Simulation summary

HSE06 run on monoclinic HfY2MgO6 (space group P21/c), (010) slab, 11.3 Å film finished: ionization potential (IP) = 6.8 eV
vdW-DF run on monoclinic ZrSc3O (space group Cm), V(O) (q = 0) defect (next to 5 Sc and 1 Zr), 30-atom cell, from the pure elements (remark: doubtful: it includes the strain energy of another functional's geometry) finished: energy of formation = 6.2 eV
LDA run on tetragonal ZnPd7As2Te2 (space group I4/mmm), Bi(As) defect, 1 in 4 finished: N(E) within ~0.4 eV of E_F = 0.434 states/eV per atom
SCAN+rVV10 run on tetragonal Ru4TaTi3 (space group P4/mmm), V(Ta) (q = 0) defect, 32-atom cell finished: N(E) within ~0.4 eV of E_F = 0.240 states/eV per atom
r²SCAN run on Ba2SnBi2 (space group Immm), (001) surface, 15.3 Å film finished: N(E) within ~0.2 eV of E_F = 0.548 states/eV per atom
SG4 run on tetragonal AgRh2Zr2 (space group P4/mbm), Hf(Zr) defect, 1 in 12 finished: N(E) within ~0.4 eV of E_F = 0.689 states/eV per atom
r²SCAN run on hexagonal H4FeNBr3 (space group P63), P(N) defect, 1 in 4 finished: cell spin magnetic moment = 16 Bohr magnetons, maximum atom-resolved spin moment = 3.604 Bohr magnetons
HSE06 run on Ga3AlN4 (space group Fmm2), neutral Al-on-Ga antisite (site 1 of 3), 32-atom cell finished: mean outward NN displacement Δr around the defect = -0.049 angstrom, maximum host-atom displacement = 0.051 angstrom
PET-OMAD-S (machine-learned potential) run on HfTa2WSi2 (space group Fmm2) finished: average volume per atom = 16 A^3/atom
PBEsol run on In3PdIr2Mg3, (10-10)-oriented slab, about 13 Å thick (on the ordered crystal's own axes) finished: unit-cell parameter a = 3.123 angstrom, lattice parameter b = 7.674 angstrom, avg. NN distance r_NN = 2.701 angstrom, vertical distance between the top and bottom atoms = 11.68 angstrom
PBEsol+DMFT run on tetragonal nickel germanate (space group I41/amd), Pt(Ni) defect, 1 in 8 finished: largest long-lived d-shell local moment in the paramagnetic state = 1.884 Bohr magnetons, maximum short-time (τ = 0) d-shell moment = 1.915 Bohr magnetons
r2SCAN+rVV10 run on trigonal Ni8Co2MnFe (space group P-31m) finished: E_f = 0.0 eV/atom
HSE06 run on GaTi2C MAX phase, Hf(Ti) defect, 1 in 16 finished: N(E) within ~0.4 eV of E_F = 0.261 states/eV per atom
rev-vdW-DF2 run on tetragonal IrRuCaSi2 (space group I-4m2), (100) slab, 4.1 Å film finished: N(E) within ~0.2 eV of E_F = 0.679 states/eV per atom
r2SCAN+D3(BJ) run on rhombohedral gallium(II) telluride (space group R-3m), two-dimensional structure, 1 layer finished: calculated min. direct gap = 2.130 eV; vs measured: GaTe (P63/mmc): smallest direct gap = 1.45 eV (film, optical transmission)
OFR2 run on In2Ga5GeP2Sb6 (space group P1), far pair finished: N(E) within ~0.4 eV of E_F = 0.151 states/eV per atom
MS-PBEl run on monoclinic PtHf3S4Te4 (space group P2/m) finished: N(E) within ~0.4 eV of E_F = 0.265 states/eV per atom
r2SCAN+SOC run on In2GaPSb2 (space group I-4m2), (100) surface, 4.4 Å film finished: calculated min. direct gap = 1.018 eV
HSE06 run on orthorhombic PdSr3P4 (space group Immm), (100) slab, 11.5 Å film (remark: doubtful: it includes the strain energy of another functional's geometry) finished: surface energy = 1.0 J/m^2
LDA run on orthorhombic Mn3Cs2Se4 (space group Ibam), Bi(Mn) defect (site 1 of 2), 1 in 12 (remark: not the ground state; doubtful: it includes the strain energy of another functional's geometry) finished: substitution energy = 1.0 eV
r²SCAN run on γ-manganese dioxide (space group C2/m), (001) slab, 19.6 Å film (remark: not the ground state) finished: ionization potential (IP) = 7.3 eV
EAM (force field) run on tetragonal Cu2Ag2Co (space group I4/mmm) finished: average volume per atom = 14 A^3/atom
LDA run on Cu6Zn5Ge (space group P2/m), (001) surface, 6.4 Å film finished: work function Φ = 5.0 eV
HSE06 run on CaLaCo4Ge4 (space group P4/mmm), (101) surface, 3.7 Å film (remark: doubtful) finished: N(E) within ~0.2 eV of E_F = 0.277 states/eV per atom